First-principles data

trigonal CoRuSrO6 (#162) was studied in DFT-LDA, where its magnetic moment equals 0.19 μB/atom.

Co3Pd2 (P4/mmm) (on the lattice of Co3Ni2) was studied in BEEF-vdW, where its magnetic moment equals 1.15 μB/atom.

Within HSE06+D3(BJ), triclinic C14H16Cu2N8S4 (#2) (at 2 GPa) (remark: doubtful: the cell isn't fully relaxed) is found to have a magnetic moment of 0.05 μB/atom.

Within HSE06 hybrid DFT, Sc2MnCuC (P4/mmm) (remark: not the ground state) is found to have a magnetic moment of 0.59 μB/atom.

tetragonal Y2NdO4Cl (#123) was studied in PBEsol+SOC, where its magnetic moment equals 0.36 μB/atom.

Within v2-sregTM, tetragonal Ni4Pt (#87) (+1.6% biaxial strain in the (001) plane) is found to have a magnetic moment of 0.63 μB/atom.

trigonal IrLiRbF6 (#149) was studied in HSE06 hybrid DFT, where its magnetic moment equals 0.11 μB/atom.

In the lab, Ba2CoWO6 (Fm-3m) shows a saturation moment per atom of 0.21 μB (in a saturating field, 1.6 K, pulsed-field magnetization). Ba2CoWO6 (Fm-3m) was studied in HSE06 hybrid DFT, where its magnetic moment equals 0.30 μB/atom.

Within r2SCAN meta-GGA, MnGeF6 (P-1) is found to have a magnetic moment of 0.00 μB/atom.

Within DFT (PBEsol), MnIr2Zn (Fm-3m) (remark: not the ground state) is found to have a magnetic moment of 0.77 μB/atom.

cubic Cd3V (#221) (-1.5% uniaxial strain along [110], other dimensions held) was studied in DFT (PBEsol) (remark: not the ground state; doubtful: the cells may be in different spin or electronic states, so their differences needn't come from the stated change), where its magnetic moment equals 0.00 μB/atom.

Within DFT (PBEsol), orthorhombic NiEu (#63) (on the lattice of EuPd) is found to have a magnetic moment of 3.46 μB/atom.